First-principles data

Experimentally, Be2SiO4 (R-3) has a formation enthalpy of -2117 kJ/mol (298 K). phenakite (beryllium orthosilicate) was studied in SCAN, where its formation energy per atom equals -3.05 eV per atom.
Within LDA, Pb2V2O5(SeO3)2 (P-1) is found to have a formation energy per atom of -1.83 eV per atom.
Within rev-vdW-DF2, MnPt (P4/mmm) is found to have a formation energy per atom of -0.46 eV per atom.
In experiments on NiWO4 (P2/c), the formation enthalpy is -270.9 kcal/mol (298 K). nickel(II) tungstate (P2/c) was studied in BEEF-vdW, where its formation energy per atom equals -1.69 eV per atom.
Experimentally, ZrPd (Cm) has a formation enthalpy of -0.6353 eV/atom (high-temperature mixing calorimetry at 1400 K). ZrPd (Cmcm) was studied in SCAN, where its formation energy per atom equals -0.79 eV per atom.
Within RPBE, EuMg2Sb2 (P-3m1) is found to have a formation energy per atom of -0.74 eV per atom.
Within r2SCAN+D3, CsLaP4O12 (P21) is found to have a formation energy per atom of -2.69 eV per atom.
Experiment gives NbNi3 (Pmmn) a formation enthalpy of -130 kJ/mol (give or take 0.049, by calorimetry). Within PBE, NbNi3 (Pmmn) is found to have a formation energy per atom of -0.31 eV per atom.
Experimentally, NaNbO3 (Pbcm) has a formation enthalpy of -1315.9 kJ/mol (298 K). Within revTPSS, P-phase sodium niobium oxide is found to have a formation energy per atom of -2.49 eV per atom.
In experiments on LaIn3 (Pm-3m), the formation enthalpy is -49.94 kcal/mol (AuCu3 type, 298 K, DTA). LaIn3 (Pm-3m) was studied in revTPSS, where its formation energy per atom equals -0.54 eV per atom.
Within vdW-DF3-opt2, titanium tin carbide MAX phase is found to have a formation energy per atom of -0.79 eV per atom.
half-Heusler TiPtSn was studied in SCAN, where its formation energy per atom equals -1.11 eV per atom.